Simulation summary

[SevenNet-0 (machine-learned potential)] Fe3CoNi2 (space group P4/mmm, tetragonal), +2% biaxial strain in the (001) plane: volume = 11.4 Å3/atom
[GGA-PBEsol] ScGe2TaO6 (space group Pmm2, orthorhombic): volume = 13.1 Å3/atom
[GGA-PBEsol] BaSrHfTiO6 (space group P4/mmm, tetragonal): volume = 13.1 Å3/atom
[PET-MAD-S 1.6 (machine-learned potential)] MgZn4S5 (space group R3m), at 8 GPa: volume = 18.4 Å3/atom
[SevenNet-0 (machine-learned potential)] TaNb2N3 (space group P-3m1, trigonal): volume = 11.2 Å3/atom
[PET-OMat-S (machine-learned potential)] Zn8Se7Te (space group R3m), -0.75% uniaxial strain along [0001]: volume = 24.2 Å3/atom
[MACE-MPA-0 (machine-learned potential)] In6WO12 (space group R-3, rhombohedral), +0.75% biaxial strain in the (0001) plane: volume = 13.0 Å3/atom; vs expt.: unstrained In6WO12 (R-3): volume = 12.19 Å³/atom (diffraction)
[GFN1-xTB (tight binding)] AlP (space group P6_3/mmc, hexagonal): volume = 21.0 Å3/atom
[GGA-PBE] high quartz (SiO2), -1.2% biaxial strain in the (0001) plane: volume = 13.9 Å3/atom; vs expt.: unstrained SiO2 (P6222): volume = 13.23 Å³/atom (diffraction)
[MACE-MPA-0 (machine-learned potential)] MgPbSe2 (space group R-3m, rhombohedral): volume = 25.5 Å3/atom
[GGA-PBEsol] Sn3GeSi2N8 (space group Pm): volume = 13.5 Å3/atom
[GGA-PBEsol] SrCu2Sb2 (space group P4/nmm, tetragonal), +0.5% biaxial strain in the (001) plane: volume = 21.9 Å3/atom